Calculated properties

1. SrPt3Al2 (space group P6/mmm): DFT (PBEsol) elastic shear modulus 76 GPa, tensile modulus 193 GPa
2. Ho2MoC2 (space group P42/mnm): r2SCAN meta-GGA (remark: 4f moments left out) net spin moment 0.00 μ_B/atom
3. zinc-blende BeO: an optimally tuned hybrid computed bandgap 10.49 eV; vs experimental value: BeO (wurtzite, P63mc): band gap 10.6 eV
4. CaCeAg4 (space group Imm2): r2SCAN meta-GGA (remark: the magnetic order is undecided) net spin moment 0.21 μ_B/atom
5. Zn4O3S (110) (space group I-42m): r2SCAN+rVV10 E_surf 1.02 J m-2
6. SmBi3O6 (space group Pa-3): HSE06 hybrid DFT (remark: 4f levels left out) computed bandgap 3.93 eV
7. Y2Ir2Ga (001) (space group Immm): r2SCAN meta-GGA E_surf 1.25 J m-2
8. Ca7Al3N2 (100) (space group Cmmm): r2SCAN meta-GGA (remark: on (100), with the saddle 0.02 eV below the gas) r2SCAN H2(g) dissociative chemisorption barrier 0 eV